First-principles data

Compound; Symmetry; Functional; V/N [Å³ per atom]; experiment
CdSnSe2; Cmc2_1, No. 36; r2SCAN meta-GGA; 30.2; -
sulvanite-type copper vanadium selenide; -; r2SCANh; 21.9; -
K7AgV8Te8O48; P-3; r2SCAN meta-GGA; 14.6; -
Ta4GeC2Sb2; P63/mmc; r2SCAN meta-GGA; 17.3; -
CaYNi2Ga2; P4mm; r2SCAN meta-GGA; 19.2; -
CrNbN; P4/nmm; DFT (PBEsol); 10.9; volume 11.36 Å³/atom (diffraction)
Hf3Au2B4; P-3m1, No. 164; r2SCAN meta-GGA; 13.0; -
SnGeSeS; Pmc21; optB86b-vdW; 23.8; -
Ca2Y2HfCO2N2; R3m; r2SCAN meta-GGA; 14.0; -
NaSrCu2ScTiS6; P2_1, No. 4; r2SCAN meta-GGA; 19.1; -
BaPd2Si2; P4/nmm, No. 129; r2SCAN meta-GGA; 21.0; -
LiMgVO4; I-4, No. 82; PBE0; 13.1; LiMgVO4 (Cmcm): volume 10.80 Å³/atom (293 K, diffraction)
MgSi2B12; Pbcm; r2SCAN meta-GGA; 9.4; MgSi2B12 (Pnma): volume 9.35 Å³/atom (diffraction)
BaCd3S4; P3121; r2SCAN+rVV10; 26.8; -
TiMoGa6; Cmcm, No. 63; r2SCAN meta-GGA; 15.3; -
Ba3Ge2Si2Se; Pnma; r2SCAN meta-GGA; 32.2; -
Li4Pt21Cu14; C2/m, No. 12; r2SCAN meta-GGA; 13.7; -
Cd(NH3)F2·H2O; Cm; r2SCAN+D4; 8.6; -
LiMg3Ti7PO16; P1, No. 1; r2SCAN+U; 10.8; -
BaZrSb; P4/nmm, No. 129; r2SCAN meta-GGA; 34.0; -
Ba6Sc2Te3O18; Immm; r2SCAN meta-GGA; 14.5; -
Y3CoRuAu4Si6; I-4m2, No. 119; r2SCAN meta-GGA; 17.3; -
Cs2LiSiSe; P-42m, No. 111; r2SCAN+rVV10; 32.9; -
Mg7Cd8SnSi16P32; P2; r2SCANh; 21.0; -